{"compound": "Li2Ni3CuB3", "space_group": "C222", "method": "r2SCAN", "volume [Å³ per atom]": 9.7}
{"compound": "Tl3FeCl5", "space_group": "I422", "method": "r²SCAN+U+rVV10", "volume [Å³ per atom]": 27.5, "measured": "Tl3FeCl5 (I4/mcm): volume = 28.89 Å³/atom (diffraction)"}
{"compound": "NaEuCu2F8", "space_group": "I422", "method": "r2SCAN", "volume [Å³ per atom]": 12.6}
{"compound": "ordered LiBr0.25Cl0.75", "space_group": "I-42m", "method": "r²SCANh", "volume [Å³ per atom]": 21.5}
{"compound": "YCuSe2", "space_group": "C2/m", "method": "HSE06", "volume [Å³ per atom]": 23.5}
{"compound": "LiBH4", "space_group": "Cc", "method": "r2SCAN", "volume [Å³ per atom]": 8.3}
{"compound": "K2PtO2", "space_group": "Immm", "method": "PBE", "volume [Å³ per atom]": 17.2}
{"compound": "CoFeVO5", "space_group": "C2/c", "method": "r²SCAN+U", "volume [Å³ per atom]": 12.1}
{"compound": "α-NaMnO2", "method": "PBE+U", "volume [Å³ per atom]": 11.4, "measured": "volume = 10.70 Å³/atom (diffraction)"}
{"compound": "HfIBr2", "space_group": "Amm2", "method": "HSEsol", "volume [Å³ per atom]": 35.9}
{"compound": "TlAsS2", "space_group": "P21", "method": "r²SCAN+rVV10", "volume [Å³ per atom]": 26.4, "measured": "TlAsS2 (P21/c): volume = 25.76 Å³/atom (diffraction)"}
{"compound": "CaPt4In2", "space_group": "I4/mcm", "system": "no spin", "method": "r2SCAN", "volume [Å³ per atom]": 19.8}
{"compound": "CsHg2Se3", "space_group": "C2", "method": "r²SCAN+rVV10", "volume [Å³ per atom]": 32.9}
{"compound": "EuCo2As2", "space_group": "I4/mmm", "method": "PBE", "volume [Å³ per atom]": 17.0}
{"compound": "marcasite FeS2", "space_group": "Pnnm", "system": "spin polarisation off", "method": "r2SCAN", "volume [Å³ per atom]": 13.5, "measured": "FeS2 (Pnnm): volume = 13.61 Å³/atom (diffraction)"}
{"compound": "Ba2Cd(BO3)2", "space_group": "R-3m", "method": "HSE06", "volume [Å³ per atom]": 13.7}
{"compound": "FeWO4", "space_group": "F-43m", "method": "PBE", "volume [Å³ per atom]": 26.4, "measured": "FeWO4 (P2/c): volume = 11.66 Å³/atom (diffraction)"}
{"compound": "ordered Ba0.5Sr0.5F2", "space_group": "P-6", "method": "r2SCAN", "volume [Å³ per atom]": 16.0}
{"compound": "V2MoO6", "space_group": "P21/c", "method": "r²SCAN+U", "volume [Å³ per atom]": 10.4}
{"compound": "CsReBr4", "space_group": "C2/c", "method": "r²SCAN+rVV10", "volume [Å³ per atom]": 32.4, "measured": "CsReBr4 (Pbca): volume = 34.55 Å³/atom (diffraction)"}
{"compound": "CsAg2AuTe2", "space_group": "P-1", "method": "r²SCAN+rVV10", "volume [Å³ per atom]": 31.0}
{"compound": "CaNiF6", "space_group": "R-3", "method": "r²SCAN+U", "volume [Å³ per atom]": 12.8}
{"compound": "Na2MgSn", "space_group": "P63/mmc", "method": "r²SCAN+rVV10", "volume [Å³ per atom]": 27.2, "measured": "volume = 27.85 Å³/atom (293 K, diffraction)"}
{"compound": "Ti2AuN MAX phase", "method": "r2SCAN", "volume [Å³ per atom]": 13.3}
{"compound": "Li2MgSn", "space_group": "F-43m", "method": "PBE", "volume [Å³ per atom]": 19.7}
{"compound": "K2ZnSiTe4", "space_group": "I-42m", "method": "r2SCAN", "volume [Å³ per atom]": 32.2}
{"compound": "Li2PbGeI6", "space_group": "P-1", "method": "r2SCAN", "volume [Å³ per atom]": 37.5}
{"compound": "Cs2SrPbI6", "space_group": "P4/mmm", "method": "HSEsol", "volume [Å³ per atom]": 50.2}
{"compound": "Gd2CuAuGe2", "space_group": "Pmc21", "method": "r2SCAN", "volume [Å³ per atom]": 20.4}
{"compound": "BaNiN", "space_group": "Pnma", "method": "r2SCAN", "volume [Å³ per atom]": 19.9, "measured": "volume = 19.89 Å³/atom (diffraction)"}
{"compound": "LaPuSn", "space_group": "I4/mmm", "method": "PBE", "volume [Å³ per atom]": 31.6}
{"compound": "Mg2PdP", "space_group": "F-43m", "method": "r2SCAN", "volume [Å³ per atom]": 16.5}